{"formula": "NbMnAl", "sg": "P6₃/mmc, no. 194", "xc": "HSE06", "calculated VBM–CBM gap [eV]": 0.00}
{"formula": "carbon dioxide-III", "case": "(010) plane strained biaxially by +0.75%", "xc": "DD-RSH-CAM", "calculated VBM–CBM gap [eV]": 12.46}
{"formula": "ordered Sr₀.₈Ca₀.₂Te", "sg": "R3̄m, no. 166", "case": "keeping the Ba₄CaTe₅ lattice", "xc": "evGW@r2SCAN", "calculated VBM–CBM gap [eV]": 3.40}
{"formula": "Pt₅Ga₃", "sg": "Pbam, no. 55", "case": "uniaxial strain ε = -2% along [001]", "xc": "r2SCAN+SOC", "calculated VBM–CBM gap [eV]": 0.00}
{"formula": "BaSrInVO₆", "sg": "F4̄3m, no. 216", "case": "keeping the BaSrCoVO₆ lattice", "xc": "TM", "calculated VBM–CBM gap [eV]": 2.12}
{"formula": "perovskite strontium ferrate(IV)", "observed": "SrFeO3 (Pm-3m): band gap 0.0 eV (film, ellipsometry)", "xc": "HSE06", "calculated VBM–CBM gap [eV]": 0.00}
{"formula": "Mg₃ZnHf₄Co₆", "sg": "Pm, no. 6", "xc": "HSE06", "calculated VBM–CBM gap [eV]": 0.00}
{"formula": "GaNbO4", "sg": "P2/c", "xc": "HSE06", "calculated VBM–CBM gap [eV]": 4.67}